- hexagonal diamond Si [P63/mmc]: GLLB-SC calculated direct band gap 1.570 eV; vs measured: Si (Fd-3m): smallest direct gap 3.4 eV (300 K)
- (11-20)-oriented wurtzite GaP surface, 9.7 Å thin film: DFT (PBE) calculated direct band gap 1.854 eV; vs measured: GaP (P63mc): band gap 2.19 eV (nanostructure, film, 10 K, photoluminescence excitation)
- (110)-oriented BeZnSe2 surface [I-42d], 9.7 Å thin film: HSE06@PBE calculated direct band gap 3.502 eV
- ilmenite-type ZnSnO3 [R-3]: PBE0@PBE calculated direct band gap 3.928 eV; vs measured: optical gap 3.7 eV (at an unstated temperature, by optical absorption)
- (100)-oriented In3Ga2AlP6 surface [C2], 6.0 Å thin film: HSE06@PBE calculated direct band gap 1.266 eV
- ZrSSe [C2/m]: HSE06@PBE calculated direct band gap 1.362 eV
- AuHO2 [Pmn2_1], two-dimensional crystal, layer number N = 1: HSE06@PBE calculated direct band gap 3.379 eV
- (11-20)-oriented ZnSnAs2 surface [P3m1], 8.4 Å thin film: DFT-LDA calculated direct band gap 0.621 eV; vs measured: bulk ZnSnAs2 (I-42d): band gap 0.7 eV (polycrystal, thermal gap from Arrhenius slope of high-temperature conductivity)